DFT results

Within PBE, the (100) surface of FeB-type TiSi (Pnma) (12.9 Å film) is found to have a density of electronic states g(E) within roughly 0.2 eV on either side of the Fermi level of 0.509 states/eV per atom.

a Mn2AlAs(100) slab (No. 4) (9.4 Å thick film) was studied in r2SCAN (remark: doubtful: it includes the strain energy of another functional's geometry), where its surface energy γ equals 1.09 J/m².

Phosphorus incorporated on the selenium sublattice (site 1 of 2) in ordered ZnSe0.5Te0.5 (No. 3) (substituted fraction x = 1/6) was studied in PBE, where its calculated largest gap near E_F equals 0.511 eV and its calculated E_LUMO − E_HOMO equals 0.000 eV. Experimentally, undoped ZnSe0.5Te0.5 (alloy, F-43m) has a band gap of 2.12 eV.

The (100) surface of TiW2 (C2/m) (11.8 Å film) was studied in PBE, where its ⟨d_NN⟩ equals 2.668 Å, its film thickness (nucleus to nucleus) equals 10.44 Å and its minimum atomic pair distance r_min equals 2.513 Å.

Hf2ZrTiO8 (I-4) was studied in MACE-MPA-0 (machine-learned potential) (remark: doubtful: the cell and its end members may not have kept one structure), where its mixing energy relative to HfZrO4 and HfTiO4 in the I41/a structure equals -3.871 meV atom⁻¹.

Within rev-vdW-DF2, r-BN (R3m) is found to have a mean atomic volume of 8.9 Å^3/atom. Experiment gives BN (F-43m) a volume of 5.91 Å³/atom (diffraction).

HgPbS2 (No. 123) was studied in PET-OMat-S (machine-learned potential), where its mixing energy relative to PbS and HgS in the Fm-3m structure equals 37.51 meV atom⁻¹.

Within HSE06, a sheet of InGaSTe (remark: doubtful) is found to have an ionization energy of 4.89 eV.

Within PBE, titanium incorporated on the vanadium sublattice (site 2 of 2) in a sheet of V2MoO8 (substituted fraction x = 1/6) (remark: doubtful) is found to have an ionization energy of 8.49 eV.

Boron incorporated on the carbon sublattice (site 4 of 4) in ordered Ge0.25Si0.75C (No. 156) (substituted fraction x = 1/16) was studied in PBEsol, where its lattice constant a equals 3.123 Å, its cell parameter along the c axis equals 10.28 Å, its average bond length at the dopant site (4 nearest neighbors) equals 1.955 Å and its relative change in volume per atom equals 1.352 %.

Within vdW-DF-cx, a neutral Al-on-Ga antisite (site 3 of 3) in Ga3Al2Sb5 (Cm) (30-atom cell, from the pure elements) (remark: doubtful: it includes the strain energy of another functional's geometry) is found to have an E_f of -0.06 eV.

Within PET-OMat-S (machine-learned potential), HgTe (No. 216) is found to have a polycrystalline longitudinal sound velocity of 2.840 km/s, a speed of sound (shear waves, polycrystal) of 1.547 km/s and a Debye temperature (elastic) of 154.1 K. Experiment gives HgTe (F-43m) a longitudinal speed of sound of 2.76 km/s (298 K) and a Debye temperature of 148 K (zincblende, calorimetric, low-temperature limit).

Within revPBE, a rock-salt VC(001) slab (10.3 Å thick film) is found to have a work function Φ of 4.07 eV. Experimentally, VC (Fm-3m) has a work function of 3.8 eV.

a L12 TiZn3(111) slab (17.8 Å thick film) was studied in RPBE, where its density of electronic states g(E) within roughly 0.2 eV on either side of the Fermi level equals 0.758 states/eV per atom.

A neutral Sb-on-As antisite in Ga3AsSb2 (P3m1) (24-atom cell) was studied in PBEsol (remark: doubtful), where its density of electronic states g(E) within roughly 0.4 eV on either side of the Fermi level equals 0.044 states/eV per atom.

SrSi2 (No. 212) was studied in PBE, where its ΔE_f equals -0.37 eV per atom. As measured, SrSi2 (I41/amd) has a formation enthalpy of -120.9 kJ/mol (298 K, Knudsen effusion mass spectrometry and weight loss).

Within PBEsol, a Na2LiTe3(100) slab (No. 63) (14.1 Å thick film) is found to have a work function Φ of 3.77 eV.

a wurtzite CdS(11-20) slab (No. 186) (8.4 Å thick film) was studied in PBEsol, where its ionization energy equals 6.17 eV. As measured, CdS (P63mc) has an ionisation energy of 7.21 eV.

Tantalum incorporated on the niobium sublattice in NbS2 (No. 194) (substituted fraction x = 1/8) was studied in PBE+D3(BJ), where its ΔE_sub equals -0.02 eV.

Within EAM (force field), MoFePt2 (No. 123) is found to have a bulk modulus of 201 GPa.

NbSe2 (No. 194) was studied in LDA, where its ΔE_f equals -0.90 eV per atom.

A sheet of BiSb3Te6 (Cm) (1 layer) was studied in PBE+D3(BJ) (remark: doubtful), where its hole eff. mass (directional harmonic avg.) equals 0.270 m_e.

Within LDA, a sheet of MoSSe is found to have an ionization energy of 5.69 eV.

In2GaNSb2 (No. 119) was studied in PBEsol, where its density of electronic states g(E) within roughly 0.2 eV on either side of the Fermi level equals 0.337 states/eV per atom.